Within DFT (PBEsol), the B1 LiCl (110) surface (9.0 Å slab) is found to have an average nearest-neighbor distance of 2.428 Å and a slab thickness between the outermost nuclei of 7.196 Å. Within optB86b-vdW, a neutral Pt vacancy in Pt in Fm-3m (27-atom cell, from the pure elements) (remark: doubtful: it includes the strain energy of another functional's geometry) is found to have a defect formation energy of 0.84 eV. Experiment gives Pt (fcc, Fm-3m) a vacancy formation energy of 1.49 eV (monovacancy, from analysis of self-diffusion data). Within DFT (LDA), a F_O center (site 3 of 4) in HfZrO4 in #11 (doped with 12.5% fluorine) (remark: doubtful: the moment doesn't fit the electron count, so bands are partly filled on this k-mesh) is found to have a net magnetic moment of the simulation cell (spin only) of 0.813 Bohr magnetons and a maximum local spin moment of 0.178 Bohr magnetons. Heusler LaAg2In was studied in SCAN, where its average DOS within approximately ±0.4 eV of the Fermi level equals 0.399 states/eV per atom. A Sb_Se center in Mg2HgS2Se in #156 (substituted fraction x = 1/4) was studied in PBEsol+D3 (remark: doubtful: it includes the strain energy of another functional's geometry), where its substitution energy equals 1.59 eV. Within DFT (PBE), the hexagonal RhB (10-10) surface (8.7 Å slab) is found to have a calculated band gap of 0.00 eV. Within r2SCAN+rVV10, the bcc K (001) surface (13.0 Å slab) is found to have a WF of 2.17 eV. Experimentally, K (Im-3m) has a work function of 2.22 eV (average over surfaces). Within HSE06@PBE, a sheet of Bi2S3 in #166 (2 monolayers) is found to have a calculated band gap of 1.42 eV. As measured, bulk Bi2S3 (Pnma) has a band gap of 1.28 eV. Within PBE+D3, Cd3SSeTe in #156 is found to have a calculated highest occupied to lowest unoccupied eigenvalue gap of 0.025 eV. Within DFT (PBE), Al5InAs5P in #8 is found to have a K0 of 66 GPa. NbSnS4 in #10 was studied in PBE+D3(BJ) (remark: without LO-TO splitting), where its highest-frequency Γ mode without LO–TO splitting equals 330 cm⁻¹. The (110) surface of Sr2InPO6 in Fm-3m (8.2 Å film) was studied in DFT (PBEsol), where its IP equals 5.15 eV. ThSiO4 in #141 was studied in revTPSS, where its average volume per atom equals 13.6 A^3/atom. Experiment gives it a volume of 13.45 Å³/atom (diffraction). AlTaO4 in #109 was studied in AM05, where its calculated direct gap Eg,dir equals 2.549 eV. the PdAuSn2 (10-10) surface in #164 (7.3 Å slab) was studied in DFT (PBE), where its average nearest-neighbor distance equals 2.721 Å, its slab thickness between the outermost nuclei equals 5.583 Å and its minimum atomic pair distance r_min equals 2.704 Å. face-centered cubic Cd was studied in revPBE+D3(BJ) (remark: doubtful), where its average band velocity magnitude at EF equals 13.66 10⁵ m/s. CdHg4ZnSe6 in #8 was studied in DFT (PBEsol), where its average volume per atom equals 27.5 A^3/atom. Within DFT (r2SCAN), the (11-20) surface of Al3BiAsSb in P3m1 (6.4 Å film) is found to have an EA of 4.78 eV. Within DFT (PBEsol), MnNiAs2O6 in #160 is found to have an elastic constant C44 of 41.22 GPa, an ω_max(Γ) of the simulation cell of 717.5 cm⁻¹, a maximum local spin moment of 2.872 Bohr magnetons, a Poisson's ratio νH in the Hill approximation of 0.300, an isotropic aggregate VP of 5.804 km s⁻¹ and a polycrystalline transverse sound velocity of 3.100 km s⁻¹. Within DFT (PBE), the (10-10) surface of hcp Zn in P63/mmc (13.8 Å film) is found to have an average nearest-neighbor distance of 2.656 Å, a slab thickness between the outermost nuclei of 12.04 Å and a minimum atomic pair distance r_min of 2.656 Å. Within DFT (PBE), the (11-20) facet of silver subfluoride (Ag2F) (4.6 Å slab) is found to have a WF of 4.43 eV. Within DFT (r2SCAN), a Mn_Fe center in FeNi2 in #139 (substituted fraction x = 1/9) (remark: doubtful: it includes the strain energy of another functional's geometry) is found to have a substitution energy of -0.03 eV. A S_W^{×} center (site 4 of 4) in W4SSe7 in #156 (relative to the pure elements, supercell of 36 atoms) was studied in PET-OMat-S+D3(BJ) (machine-learned potential), where its defect formation energy equals 4.07 eV. Within r2SCAN+D3(BJ), Cr substituting for Mo (site 2 of 2) in WMo3S8 in Cm (1 in 6) is found to have a calculated widest gap in the density of states around EF of 0.734 eV and a calculated highest occupied to lowest unoccupied eigenvalue gap of 0.734 eV. CoNi2Si6 in Immm was studied in DFT (PBEsol), where its average DOS within approximately ±0.4 eV of the Fermi level equals 0.168 states/eV per atom. Within DFT (PBEsol), TiNb3Co8 in #115 is found to have a lattice constant a of 4.676 Å and a cell parameter along the c axis of 6.612 Å. Within DFT (PBEsol), tetragonal HfO2 (at a (001) biaxial strain of -2%) is found to have a lattice constant a of 3.481 Å and a cell parameter along the c axis of 5.180 Å. Within revTPSS, the Al4PAs2Sb (11-20) surface in #160 (6.1 Å slab) (remark: doubtful: it includes the strain energy of another functional's geometry) is found to have a surface formation energy of 0.72 J/m². Within PBE0@PBE, an Al_Ga center (4-fold site) in Ga4SnO8 in #12 (substituted fraction x = 1/8) is found to have a calculated widest gap in the density of states around EF of 4.861 eV and a calculated highest occupied to lowest unoccupied eigenvalue gap of 4.861 eV. Within DFT (PBEsol), TiTaGeSi3 in #5 is found to have an average DOS within approximately ±0.2 eV of the Fermi level of 0.259 states/eV per atom. Al2PAs in R3m (under +1.2% of biaxial strain in the (0001) plane ({111} on the underlying cubic axes)) was studied in PBEsol0, where its calculated widest gap in the density of states around EF equals 2.936 eV and its calculated highest occupied to lowest unoccupied eigenvalue gap equals 2.936 eV. Within MACE-MPA-0 (machine-learned potential), the CsGaS2-mC16 (001) surface (13.8 Å slab) is found to have a surface formation energy of 0.37 J/m².